According to r2SCAN+D3(BJ), CsSrInI6 (P312) has a volume of 51 Å³/atom.

At the PET-MAD-S 1.6 (machine-learned potential) level, AgCd2BaGe (I4mm, No. 107) shows a volume of 25 Å³/atom.

According to DFT-HSE06, HgSn4SeTe4 (R3m, No. 160) has a volume of 31 Å³/atom.

According to WC, B3As2Sb (I-4m2, No. 119) (at 10 gigapascals) has a volume of 14 Å³/atom.

According to DFT-HSE06, CeScSi (I4/mmm) (remark: doubtful) has a volume of 25 Å³/atom. In experiments on CeScSi (I4/mmm), the volume is 24.26 Å³/atom (diffraction).

At the DFT-r2SCAN level, Ru2NbZr (P4/mmm, No. 123) shows a volume of 17 Å³/atom.

According to MACE-MPA-0 (machine-learned potential), Cs5RbCl2Br4 (C2/m) has a volume of 46 Å³/atom.

According to HISS, CoPt3Si8 (Pm-3m) has a volume of 15 Å³/atom.

At the mBEEF level, CuNaS (P4/nmm, No. 129) shows a volume of 17 Å³/atom.

According to HSE03, Ti2CuAg3 (P-6m2) has a volume of 16 Å³/atom.

According to DFT-PBEsol, CrAsSiO (P4/nmm, No. 129) has a volume of 17 Å³/atom.

At the r2SCAN+D3(BJ) level, AsP5 (Cm, No. 8) shows a volume of 20 Å³/atom.

According to r2SCAN+rVV10, methane (CH4) (C2/c, No. 15) (at 8 gigapascals) has a volume of 6 Å³/atom.

According to PET-OMAD-S (machine-learned potential), ordered In0.25Ga0.75As (Pm, No. 6) has a volume of 24 Å³/atom.

At the DFT-r2SCAN level, In2CoAgAu2 (C2, No. 5) (remark: not the ground state; doubtful) shows a volume of 19 Å³/atom.

At the DFT-r2SCAN level, Ag4AuCu (C2/m, No. 12) shows a volume of 16 Å³/atom.